First-principles data

At the OFR2 level, Ga3AlP2Bi2 [P3m1] shows an electronic DOS in a window of about ±0.2 eV centered on the Fermi energy of 0.102 states/eV per atom.
At the r2SCAN level, BaYPt2 [P4/mmm] (fixed CaYPt2 cell) shows a mean nearest-neighbor separation of 2.948 Å and a mean distance between the barium site and the 14 closest atoms of 3.310 Å.
At the optB86b-vdW level, Hf3CP2 [Immm] shows an electronic DOS in a window of about ±0.2 eV centered on the Fermi energy of 0.352 states/eV per atom.
At the r2SCAN+rVV10 level, Ag2Au2SnSb [P4mm] shows an electronic DOS in a window of about ±0.2 eV centered on the Fermi energy of 0.294 states/eV per atom.
At the r2SCAN level, La2LuScO6 [P21/c] shows an atomic volume of 14 Å3/atom.
According to HSE03, LaLi4In [Cmmm] (remark: without LO-TO splitting) has a highest optical phonon frequency at Γ of 399 cm⁻¹.
According to GAM, HgGa4P4Se [R3m] has a formation enthalpy of -0.3 eV/atom.
At the r2SCAN level, Zr2NbTiSi4 [Pm] shows a mean distance between the niobium site and the 7 closest atoms of 2.708 Å.
At the HSE06 level, Cu2InScO4 [C2/m] (fixed Cu2InAlO4 cell) shows a theoretical E_g of 2.9 eV.
In experiments on GaN (P63mc), the band gap is 3.39 eV (bulk). According to HSE06, GaN [P42/mnm] has a theoretical minimum direct band gap of 3.195 eV.
In the lab, unstrained SiO2 (P3221) shows a volume of 12.54 Å³/atom (diffraction). At the BKS (force field) level, SiO2 [I-42d] (+2% uniaxial strain along [110]) (remark: doubtful) shows an atomic volume of 17 Å3/atom.
According to r2SCAN, SrSnF6 [P312] (+1.8% shear strain between [11-20] and [1-100]) has an E_strain of 0.099 meV per atom and a shearing stress (τ) of 0.105 GPa.
At the PBEsol level, rhombohedral LaFeO3 [R-3c] (under biaxial strain of +1.2% in the (0001) plane) (remark: doubtful) shows an E_strain of 2.903 meV per atom and an average in-plane stress (tensile positive) of 3.319 GPa.
According to LDA, TiSnO4 [Cmmm] has a theoretical E_g of 1.6 eV.
At the vdW-DF-cx level, VSi5C6 [P3m1] shows a magnetic moment per atom of 0.1 μB per atom.
According to PBEsol, BaNi3 [R-3m] (-1% uniaxial strain parallel to [0001]) has an electronic DOS in a window of about ±0.2 eV centered on the Fermi energy of 0.913 states/eV per atom, a Fermi velocity averaged over the Fermi surface of 2.752 10⁵ m/s, an E_strain of 0.738 meV per atom and a uniaxial normal stress (compression negative) of -1.281 GPa.
At the PBEsol level, Ta3AgAu2 [C2/m] shows a longitudinal sound velocity v_l (polycrystalline) of 4.240 km s⁻¹, a polycrystalline shear wave velocity of 2.109 km s⁻¹ and a Debye temperature from elastic constants of 274.4 K.
According to PBEsol, MgScCu2 [P63/mmc] has an incompressibility of 88 GPa.
At the DD-RSH-CAM level, ordered MgSe0.5Te0.5 [I-42d] (P = 3 GPa) shows a theoretical E_g of 3.9 eV.
At the optB88-vdW level, BaRh3B2 [P6/mmm] shows an electronic DOS in a window of about ±0.2 eV centered on the Fermi energy of 0.322 states/eV per atom.
According to r2SCAN, InGa3NP2As [Pmm2] (under biaxial strain of +3% in the (001) plane) has a unit-cell edge length a of 3.945 Å, a lattice constant b of 7.820 Å, a lattice parameter c of 5.196 Å, a density of 4.920 g/cc, a mean nearest-neighbor separation of 2.212 Å and a shortest bond length from Ga to its first coordination sphere of 1.985 Å.
According to LDA, Y2Fe2BC [Imma] (remark: doubtful: it includes the strain energy of another functional's geometry) has a formation enthalpy of -0.4 eV/atom.
At the r2SCAN level, Ba4Se2BrCl3 [Cm] shows a density of 4.210 g/cc, a mean nearest-neighbor separation of 3.154 Å, a unit-cell edge length a of 18.60 Å, a lattice constant b of 4.965 Å, a lattice parameter c of 8.607 Å and an angle between the a and c axes of the conventional cell of 117.6 degrees.
According to PBEsol, In2Ga3P3As2 [R3m] (+1.5% biaxial strain in the (11-20) plane, other dimensions held) (remark: without LO-TO splitting) has a highest optical phonon frequency at Γ of 346 cm⁻¹.